Simulation summary

YPtSb (F-43m) by PBEsol -> cell parameter a 6.529 Å; vs measured: a = 6.532 Å (powder)
ScNi (Pm-3m) by BLYP -> cell parameter a 3.201 Å; vs measured: a = 3.171 Å (CsCl type)
LuCo$_3$ (R-3m) by r2SCAN -> cell parameter a 4.978 Å, cell parameter along the c axis 23.590 Å; vs measured: a = 4.955, c = 24.101 Å (PuNi3 type, X-ray diffraction)
zircon-type YAsO4 (I41/amd) by MS2 -> cell parameter a 7.066 Å, cell parameter along the c axis 6.289 Å; vs measured: a = 7.039, c = 6.272 Å (chernovite, single crystal)
Ni$_3$TeO$_6$ (R3) by AM05 -> cell parameter a 5.066 Å, cell parameter along the c axis 13.782 Å; vs measured: a = 5.11, c = 13.74 Å (trigonal (rhombohedral lattice), corundum-related, 300 K, hexagonal setting, X-ray diffraction)
PrPt (Pnma) by PBE+D3 -> cell parameter a 7.322 Å, b lattice parameter 4.591 Å, cell parameter along the c axis 5.726 Å
spinel CdCr$_2$O$_4$ (Fd-3m) by revPBE -> cell parameter a 8.737 Å; vs measured: a = 8.57 Å (spinel structure)
B2 RhAl by HSE06 -> cell parameter a 2.969 Å; vs measured: a = 2.986 Å (CsCl type)